CsAsS<sub>2</sub> (R-3m) | PBEsol | enthalpy of formation -0.56 eV per atom
Pb<sub>2</sub>CdSnTe<sub>4</sub> (R3m) | HSE06 | enthalpy of formation -0.40 eV per atom
CoNi2Ge3 (P4/mmm) | PET-OMat-S (machine-learned potential) | enthalpy of formation -0.05 eV per atom
YScAu<sub>4</sub> (C2/m) | SG4 | enthalpy of formation -0.82 eV per atom
Mg<sub>10</sub>GdY (C2/m) | r²SCAN | enthalpy of formation -0.05 eV per atom
Lu<sub>3</sub>ScC<sub>2</sub>Cl<sub>4</sub> (Pm) | SevenNet-l3i5+D3(BJ) (machine-learned potential) | enthalpy of formation -1.70 eV per atom
Rb<sub>2</sub>HfBr<sub>6</sub> (I4/m) | LDA (remark: doubtful: it includes the strain energy of another functional's geometry) | enthalpy of formation -1.94 eV per atom
ZnSb<sub>2</sub>Te (R3m) | PET-OMAD-S+D3(BJ) (machine-learned potential) | enthalpy of formation -0.04 eV per atom
Ge<sub>5</sub>STe<sub>4</sub> (C2/m) | r²SCAN | enthalpy of formation 0.00 eV per atom
Pt2CdZn (P4/mmm) | PBEsol+SOC | enthalpy of formation -0.41 eV per atom
Ti<sub>6</sub>PtTe<sub>2</sub> (P-62m) | PET-OMat-S (machine-learned potential) | enthalpy of formation -0.53 eV per atom
NaAlHf2O6 (R3) | r²SCAN | enthalpy of formation -3.33 eV per atom
In<sub>5</sub>AlP<sub>6</sub> (P3m1) | LDA | enthalpy of formation -0.27 eV per atom
SnMoS3Te (P3m1) | HSE06 (remark: doubtful: it includes the strain energy of another functional's geometry) | enthalpy of formation -0.30 eV per atom
PtGaGe (F-43m) | OFR2 | enthalpy of formation -0.47 eV per atom
Pt<sub>2</sub>Al<sub>3</sub> (P-3m1) | LDA | enthalpy of formation -1.02 eV per atom; vs experimental value: formation enthalpy = -475 kJ/mol (quoted from the de Boer and Pretorius compilations)